DFT results

[DFT-PBE] GaAl3O6 (R3): computed max. energy gap near E_F = 4.525 eV, computed electronic gap between occupied and empty levels = 4.525 eV; vs experimental value: GaAl3O6 (alloy, R-3c): band gap = 7.88 eV (film, XPS energy-loss onset)
[DFT (r2SCAN)] wurtzite indium phosphide (P6₃mc, hexagonal), (101̄0) slab, film thickness 10.8 Å (remark: doubtful: it includes the strain energy of another functional's geometry): surface energy = 0.63 J m-2; vs experimental value: InP (F-43m): surface energy = 0.86 J/m² (single crystal, (110) face, indentation bend fracture)
[DFT (LDA)] CaF2-type cobalt disilicide, (110) slab, film thickness 5.6 Å: average DOS within approximately ±0.2 eV of the Fermi level = 0.483 states/eV per atom
[DFT-PBEsol] Ti₂ZrPb₃O₉ (Pmm2, orthorhombic), Sb substitutional on Pb (site 2 of 2), site fraction 1/6: unit-cell parameter a = 3.976 Å, b-axis lattice constant = 11.89 Å, c lattice constant = 4.167 Å, mean dopant–neighbour distance over the 8 closest atoms = 2.547 Å, ΔV/V (per-atom volumes) = -1.210 %
[optB88-vdW] MoSSe (P-3m1), sheet, 1 layer (remark: doubtful): electron affinity χ = 3.96 eV
[DFT-PBEsol] Al₂Ga₂Sr (Imm2, orthorhombic), (010) slab, film thickness 4.5 Å: workfunction = 3.86 eV
[HSE06@PBE] YAlO3 (R32), N substituting for O (next to 2 Al and 2 Y), 8.33% N: computed max. energy gap near E_F = 2.677 eV, computed electronic gap between occupied and empty levels = 2.063 eV, net spin magnetisation per cell = 1 μ_B, largest local spin magnetic moment μ_spin = 0.250 μ_B
[DFT (r2SCAN)] TaTiGe₂Si₂ (F222, orthorhombic), (110) slab, film thickness 8.4 Å (remark: doubtful: it includes the strain energy of another functional's geometry): surface energy = 2.18 J m-2
[HSE06@PBE] wurtzite zinc telluride, neutral interstitial Te, simulation box of 36 atoms: computed max. energy gap near E_F = 1.901 eV, computed electronic gap between occupied and empty levels = 1.901 eV; vs experimental value: ZnTe (P63mc): band gap = 2.3 eV (nanostructure, micro-photoluminescence of single nanowires at room temperature)
[DFT-PBE] Zr₃Si₂ (P4/mbm, tetragonal), (100) slab, film thickness 7.1 Å: average nearest-neighbor distance = 2.630 Å, slab thickness between the outermost nuclei = 5.712 Å, minimum interatomic distance = 2.431 Å
[DFT-PBE] In₂Sr, (10-10) film, thickness ≈ 9 Å, Mg substituted for the outermost In (remark: doubtful): average DOS within approximately ±0.2 eV of the Fermi level = 0.740 states/eV per atom
[PET-MAD-S 1.6 (machine-learned potential)] rock-salt CaSe (Fm-3m), (001) surface, 11.8 Å film: surface energy = 0.44 J m-2
[DFT-PBE] Zr2AlN (P63/mmc), neutral H interstitial, 32-atom cell: greatest distance moved by any host atom = 0.103 Å
[DFT-PBEsol] cubic niobium carbide, (110) slab, film thickness 6.3 Å: average nearest-neighbor distance = 2.114 Å, slab thickness between the outermost nuclei = 4.682 Å, minimum interatomic distance = 2.069 Å
[DFT-PBE] VTaO₅ (P2₁/m, monoclinic): atomic volume = 13.3 Å³ per atom; vs experimental value: VTaO5 (Pnma): volume = 16.19 Å³/atom (diffraction)
[DFT-PBEsol] TaWSeTe₃ (Pm, monoclinic): formation enthalpy = -0.31 eV per atom